At the r2SCAN meta-GGA level, LiCrW2O8 (P2) shows a total magnetic moment per atom of 0.00 μ_B/atom.

At the r2SCAN meta-GGA level, BaCa3B16O28 (Pm) shows a total magnetic moment per atom of 0.00 μ_B/atom.

At the DFT (PBEsol) level, tetragonal CaNiN (calcium nickel nitride) (P4₂/mmc, #131) shows a total magnetic moment per atom of 0.00 μ_B/atom.

According to DFT (PBE), rhombohedral PbHfO₃ (lead hafnium oxide) (R3c, #161) has a total magnetic moment per atom of 0.00 μ_B/atom.

At the DFT (PBE) level, tetragonal Rb₂LiAgTe₂ (rubidium lithium silver telluride) (P-4m2, #115) shows a total magnetic moment per atom of 0.00 μ_B/atom.

At the r2SCAN meta-GGA level, GdRhC6 (P-62m) (remark: the magnetic order is undecided) shows a total magnetic moment per atom of 0.00 μ_B/atom.

At the r2SCAN meta-GGA level, orthorhombic Zn₃H₂Cl₄ (Fdd2, #43) shows a total magnetic moment per atom of 0.00 μ_B/atom.

At the r2SCAN+rVV10 level, trigonal CsRb₂KS₄ (cesium rubidium potassium sulfide) (P31m, #157) shows a total magnetic moment per atom of 0.00 μ_B/atom.

At the DFT (PBE) level, cubic CaZn₃Mn₄O₁₂ (calcium zinc manganese oxide) (Im-3, #204) shows a total magnetic moment per atom of 0.00 μ_B/atom.

At the DFT (PBE) level, tetragonal Li₄Cu₂Te₃ (lithium copper telluride) (I4/mmm, #139) shows a total magnetic moment per atom of 0.00 μ_B/atom.

At the r2SCANh level, CuBe2B (Fm-3m) shows a total magnetic moment per atom of 0.00 μ_B/atom.

According to r2SCAN meta-GGA, monoclinic Ag₂CoF₅ (silver cobalt fluoride) (C2/c, #15) has a total magnetic moment per atom of 0.00 μ_B/atom.

According to r2SCAN meta-GGA, M'-TaGdO₄ has a total magnetic moment per atom of 0.00 μ_B/atom. In the lab, TaGdO4 (C2/c) shows a saturation moment per atom of 1.147 μB (powder, saturating magnetisation at 2 K and 9 T).

According to r2SCAN meta-GGA, Li9BN4 (C2/m) has a total magnetic moment per atom of 0.00 μ_B/atom.

At the r2SCAN meta-GGA level, tetragonal Ti₂VWC₄ (titanium vanadium tungsten carbide) (I4/mmm, #139) shows a total magnetic moment per atom of 0.00 μ_B/atom.

According to r2SCAN meta-GGA, monoclinic SbO₅As (C2/c, #15) has a total magnetic moment per atom of 0.00 μ_B/atom.

According to DFT (PBE), WAlGe (I4mm) has a total magnetic moment per atom of 0.00 μ_B/atom.

According to HSE06+D3, tetragonal NbVO₄ (niobium vanadium oxide) (I4₁md, #109) has a total magnetic moment per atom of 0.33 μ_B/atom.

According to r2SCAN meta-GGA, KCuMnF6 (Pccm) has a total magnetic moment per atom of 0.00 μ_B/atom.

According to DFT (PBE), rhombohedral Li₄B₃F₁₃ (R3, #146) has a total magnetic moment per atom of 0.00 μ_B/atom.

According to DFT (PBEsol), Cu3SnS5 (R3m) has a total magnetic moment per atom of 0.00 μ_B/atom.

At the r2SCAN meta-GGA level, orthorhombic intermetallic CeRuZn (Pnma, #62) shows a total magnetic moment per atom of 0.00 μ_B/atom.

According to r2SCAN+U, cubic K₂NiF₆ (potassium nickel fluoride) (Fm-3m, #225) has a total magnetic moment per atom of 0.00 μ_B/atom.

According to r2SCAN+rVV10, tetragonal CsSi (cesium silicide) (I-4, #82) has a total magnetic moment per atom of 0.00 μ_B/atom.